DFT results

Compound; Space group; Case; Functional; Remark; Result; observed
Sr2NiO3Cl; -; (100) slab, roughly 8 angstroms thick; DFT-PBEsol; -; "lattice parameter along the a axis 3.790 Å; length of lattice vector b 14.49 Å; average nearest-neighbor distance ⟨dNN⟩ 2.188 Å; z_max − z_min of the atomic positions 6.313 Å"; -
Y3Ir2In4; P-6; Au_Ir (next to 3 In and 6 Y), doped with 25% gold; DFT-r2SCAN; doubtful: the k-mesh, or the interpolation on it, may be too coarse; "lattice parameter along the a axis 7.780 Å; unit-cell edge length c 3.926 Å"; -
rhombohedral tetraaluminium tricarbide; R-3m; F_C (6-fold site), sublattice concentration 1/21; DFT-r2SCAN; -; "lattice parameter along the a axis 3.372 Å; unit-cell edge length c 24.84 Å; change in cell volume per atom 1.753 %"; -
Ti5Al2C2N; R-3m; -; DFT-r2SCAN; -; "lattice parameter along the a axis 3.040 Å; unit-cell edge length c 48.20 Å"; -
Ga9TeSe5S3; P31m; pair arrangement: intermediate; HSE06+D3; -; "lattice parameter along the a axis 6.470 Å; unit-cell edge length c 24.47 Å; minimum Te–Te separation 5.101 Å"; -
Pb2SSe; Pmmm; As substituting for S (site 1 of 2), 1 in 6; DFT-r2SCAN; -; "lattice parameter along the a axis 4.266 Å; length of lattice vector b 6.081 Å; unit-cell edge length c 12.94 Å; average distance from the dopant site to its 6 nearest neighbors 2.988 Å; change in cell volume per atom -0.344 %"; -
La4PdAg3; P4/mmm; -; DFT-r2SCAN; -; "lattice parameter along the a axis 3.765 Å; unit-cell edge length c 15.21 Å"; -
YGa2; P6/mmm; -; DFT-r2SCAN; -; "lattice parameter along the a axis 4.177 Å; unit-cell edge length c 4.132 Å; theoretical density 6.075 g/cm³; average nearest-neighbor distance ⟨dNN⟩ 2.666 Å; Y–neighbour distance averaged over the 12 closest atoms 3.175 Å"; a = 4.197, c = 4.094 Å (polycrystal, powder X-ray diffraction)
Bi3S4; R-3m; I_S (3-fold site), sublattice concentration 1/16; r2SCAN+D3(BJ); -; "lattice parameter along the a axis 4.245 Å; unit-cell edge length c 36.44 Å; average distance from the dopant site to its 3 nearest neighbors 3.183 Å; change in cell volume per atom 3.503 %"; -
NbRuCu; I4mm; -; DFT-r2SCAN; -; "lattice parameter along the a axis 3.245 Å; unit-cell edge length c 8.284 Å"; -
Au3In3BiSb2; P3m1; Pt_Au (next to 4 In and 4 Sb), sublattice concentration 1/12; DFT-r2SCAN; -; "lattice parameter along the a axis 4.639 Å; unit-cell edge length c 12.25 Å; average distance from the dopant site to its 8 nearest neighbors 2.835 Å; change in cell volume per atom -0.876 %"; -
Ba2Cu2TeSe2; P-1; -; DFT-HSE06; -; "lattice parameter along the a axis 4.392 Å; length of lattice vector b 7.991 Å; unit-cell edge length c 6.504 Å; theoretical density 5.620 g/cm³; average nearest-neighbor distance ⟨dNN⟩ 2.767 Å; Te–neighbour distance averaged over the 2 closest atoms 2.708 Å"; -
Fr2NaAlCl6; Fm-3m; -; DFT-r2SCAN; -; lattice parameter along the a axis 10.40 Å; -
MgCd3Zn2O6; Pm; -; DFT-r2SCAN; -; "lattice parameter along the a axis 5.856 Å; length of lattice vector b 3.374 Å; unit-cell edge length c 8.447 Å"; -
Ti5Rh3; Im-3m; Co_Rh, sublattice concentration 1/12; DFT-r2SCAN; -; "lattice parameter along the a axis 6.191 Å; average distance from the dopant site to its 8 nearest neighbors 2.642 Å; change in cell volume per atom -0.700 %"; -
tantalum carbosulfide; -; Nb_Ta in a sheet, sublattice concentration 1/14; DFT-r2SCAN; -; "lattice parameter along the a axis 3.287 Å; z_max − z_min of the atomic positions 5.578 Å; average distance from the dopant site to its 6 nearest neighbors 2.377 Å; relative variation of the area per atom 0.037 %"; -
Mn4AlC2As; P-6m2; -; DFT-PBEsol; -; "lattice parameter along the a axis 2.908 Å; unit-cell edge length c 11.70 Å"; -
Y8FeSb3Te4; R-3m; -; DFT-r2SCAN; -; "lattice parameter along the a axis 8.634 Å; unit-cell edge length c 21.64 Å; theoretical density 5.857 g/cm³; average nearest-neighbor distance ⟨dNN⟩ 2.943 Å; Te–neighbour distance averaged over the 6 closest atoms 3.197 Å"; -
Si7C; Pm; P_Si (site 5 of 7), doped with 1.79% phosphorus; DFT-r2SCAN; -; "lattice parameter along the a axis 6.026 Å; length of lattice vector b 3.639 Å; unit-cell edge length c 6.312 Å; average distance from the dopant site to its 4 nearest neighbors 2.281 Å; change in cell volume per atom -0.169 %"; -
Fe3Al2Si; P63/mmc; -; DFT-r2SCAN; -; "lattice parameter along the a axis 4.808 Å; unit-cell edge length c 7.420 Å; theoretical density 5.580 g/cm³; average nearest-neighbor distance ⟨dNN⟩ 2.457 Å; shortest interatomic distance 2.330 Å"; -
RuCu4Al10; I4/mmm; -; DFT-r2SCAN; -; "lattice parameter along the a axis 4.057 Å; unit-cell edge length c 29.07 Å"; -
AlGeSe; C2/m; -; r2SCAN+D3(BJ); -; "lattice parameter along the a axis 6.673 Å; length of lattice vector b 3.858 Å; unit-cell edge length c 11.47 Å; theoretical density 4.096 g/cm³; average nearest-neighbor distance ⟨dNN⟩ 2.435 Å; Al–neighbour distance averaged over the 4 closest atoms 2.461 Å"; -
YAg7Al5; C2; Ge_Al (next to 6 Ag and 4 Al), sublattice concentration 1/10; DFT-r2SCAN; -; "lattice parameter along the a axis 10.67 Å; length of lattice vector b 9.160 Å; unit-cell edge length c 5.370 Å; average distance from the dopant site to its 10 nearest neighbors 2.869 Å; change in cell volume per atom 0.420 %"; -
Ca4Zn2Al; R-3m; -; DFT-r2SCAN; -; "lattice parameter along the a axis 5.171 Å; unit-cell edge length c 25.38 Å; theoretical density 2.697 g/cm³; average nearest-neighbor distance ⟨dNN⟩ 3.147 Å; shortest interatomic distance 3.104 Å"; -